Task: estimate the r2SCAN result for cubic calcium indate (space group Fd-3m).
Answer: atomic volume 14.3 A^3/atom

Task: estimate the r2SCAN result for the hexagonal Hf5Al3N(21-31) surface (space group P63/mcm).
Answer: γ_surf 2.09 J/m^2

Q: What does a learned potential, harmonic, on a structure that the potential relaxed and DFT didn't give for orthorhombic BiAsO3 (space group Pna21)?
A: The MLIP-predicted lowest ω_opt(Γ) (< 0 if imaginary) is 27 cm⁻¹, the ML-potential frequency of the top Gamma-point phonon excluding the LO shift is 760 cm⁻¹, the lowest cell-doubling zone-boundary phonon frequency (MLIP, imaginary modes shown as negative) is 18 cm⁻¹, the most negative phonon frequency (MLIP, 0 if no imaginary modes) is 0 cm⁻¹, the upper limit of the phonon spectrum predicted by an ML potential is 783 cm⁻¹ and the average vibrational frequency calculated with a machine-learned force field is 323 cm⁻¹.

Q: What does r2SCAN give for tetragonal CuBSe2 (space group P-4m2)?
A: The G is 51 GPa and the E-modulus is 129 GPa.

Task: estimate the HSE06 result for monoclinic CuAlAs4 (space group Pc) (remark: without LO-TO splitting).
Answer: highest phonon wavenumber at q = 0 (without LO–TO splitting) 368 cm⁻¹

Q: What does PBEsol give for orthorhombic K2PdS2 (space group Immm)?
A: The incompressibility is 37 GPa.

Task: estimate the r2SCAN+rVV10 result for the (10-11) surface of YIn11N12 (space group P3m1).
Answer: γ_surf 1.67 J/m^2

Task: estimate the phonons at Γ and the response to a field (r2SCAN+rVV10) result for rhombohedral LuSbTe3 (space group R-3m) (temperature: 600, bands: hse06, carriers: holes, doping: 19).
Answer: relative permittivity εr (static, AMSET input) 56.7 and effective polar optical phonon energy ħω_po 17 meV

Q: What does r2SCAN+rVV10 give for trigonal Nb2NiSe6 (space group P-3m1)?
A: The formation energy from the elements is -0.78 eV per atom.

Q: What does r2SCAN give for Co4Be17Al3 (space group P-4m2)?
A: The density is 3.80 g/cc, the E_hull (compound itself excluded from the hull) is 5 meV per atom, the energy of cohesion is 4.21 eV per atom and the D(EF) is 0.17 per eV per atom.

Q: What does HSE06 give for cubic RbTeO3 (space group Fm-3m)?
A: The calculated bandgap is 0.51 eV.

Q: What does r2SCAN give for hexagonal TlPb (space group P63/mmc)?
A: The formation energy from the elements is 0.01 eV per atom.

Task: estimate the r2SCAN+rVV10 result for the rhombohedral Mg3H4O(0001) surface (space group R-3m) (alternative slab cut).
Answer: γ_surf 0.12 J/m^2

Q: What does HSE06 give for tetragonal zinc silicon arsenide (space group P-4m2)?
A: The atomic volume is 21.6 A^3/atom.

Task: estimate the r2SCAN+rVV10 result for monoclinic germanium antimonide (space group C2/m).
Answer: magnetic moment per atom 0.00 μB/atom

Q: What does strained cells' levels (r2SCAN, without spin-orbit coupling) give for Ca3Hg3Sb4 (space group I-43d) (temperature: 300, bands: hse06, carriers: electrons, doping: 19)?
A: The deformation potential constant E1 for electrons is 0.9 eV.

Task: estimate the r2SCAN with the gap of HSE06, with independent particles result for rhombohedral SrCa2Zn4ON4 (space group R3m).
Answer: thin-film extinction coefficient (k) at λ = 193 nm 1.26 and film n at 193 nm 2.30

Q: What does r2SCAN+rVV10 give for hexagonal HgGa2Si4Se2 (space group P63/mmc)?
A: The formation energy from the elements is -0.27 eV per atom.

Task: estimate the phonons alone in r2SCAN, at 300 K result for B1 lutetium monosulfide.
Answer: r2SCAN electron mean free path at 300 K 3.7 nm

Q: What does r2SCAN give for orthorhombic Ti3ON (space group Imm2)?
A: The atomic volume is 11.2 A^3/atom.

Q: What does r2SCAN give for triclinic Na2LiP7 (space group P-1)?
A: The atomic volume is 24.3 A^3/atom.

Q: What does r2SCAN give for monoclinic NaTaSi2O7 (space group Pc)?
A: The calculated bandgap is 4.51 eV.

Task: estimate the r2SCAN+U result for orthorhombic Rh2WO6 (space group Pbcn).
Answer: incompressibility 241 GPa

When TeO3 (R-3c) is measured, the optical gap is 3.1 eV (at an unstated temperature, by diffuse reflectance).
Task: estimate the r2SCAN result for TeO3 (space group R-3c).
Answer: calculated bandgap 1.96 eV